Computed values

Calculations on Co2LiSi (space group Fm-3m) with DFT-LDA yield an electronic DOS in a window of about ±0.2 eV centered on the Fermi energy of 0.576 states/eV per atom, an avg. Fermi velocity vF of 3.857 10⁵ m/s, a Hill shear modulus of 133.5 GPa, an isotropic Young's modulus in the Voigt–Reuss–Hill (VRH) scheme of 329.6 GPa, an elastic stiffness constant C11 of 359.3 GPa and an elastic stiffness constant C12 of 130.5 GPa.
With r²SCAN+D3(BJ)-ATM, we obtain for triclinic C4H20Cl6Ir2O6 (space group No. 2) (-1.6% (001) biaxial strain) a calculated E_gap of 2.5 eV.
Calculations on Rb2VF4 (space group I4/mmm) (spins up-up-down) with DFT-LDA yield a calculated E_gap of 0.6 eV.
With vdW-DF3-opt2, we obtain for TiZnGa (space group P63/mmc) an electronic DOS in a window of about ±0.2 eV centered on the Fermi energy of 0.418 states/eV per atom.
With PET-OMat-S (machine-learned potential), we obtain for orthorhombic Hf4Ni3Co (space group No. 47) a volume per atom of 16 Å^3/atom.
Calculations on trigonal Ba2EuSb2 (space group No. 164) with HSE yield a largest atomic spin magnetic moment of 6.750 μ_B.
With HSE, we obtain for MgAu4As2 (space group P42/mnm) a calculated E_gap of 0.0 eV.
With revTPSS, we obtain for orthorhombic LiAg2Cl3 (space group No. 63) a ΔHf of -0.8 eV/atom.
With r²SCAN, we obtain for orthorhombic Hf2FeIr3 (space group No. 65) (+0.75% axial strain in the [001] direction) an electronic DOS in a window of about ±0.2 eV centered on the Fermi energy of 0.524 states/eV per atom, a spin polarization P close to the Fermi level of -30.23 % and a largest atomic spin magnetic moment of 2.652 μ_B.
Calculations on rhombohedral RbK4CuSb2 (space group No. 166) with GGA-PBEsol (remark: doubtful) yield an average high-frequency dielectric constant of 6.784 and a directionally averaged long-wavelength refractive index of 2.605.
With HISS+SOC, we obtain for trigonal Sn3Ge2Si7 (space group No. 156) a calculated minimum vertical band gap of 0.884 eV.
With GGA-PBEsol, we obtain for monoclinic CuSeO3 (copper(II) selenite) (space group No. 11) a volume per atom of 11 Å^3/atom. When CuSeO3 (P-1) is measured, the volume is 13.20 Å³/atom (diffraction).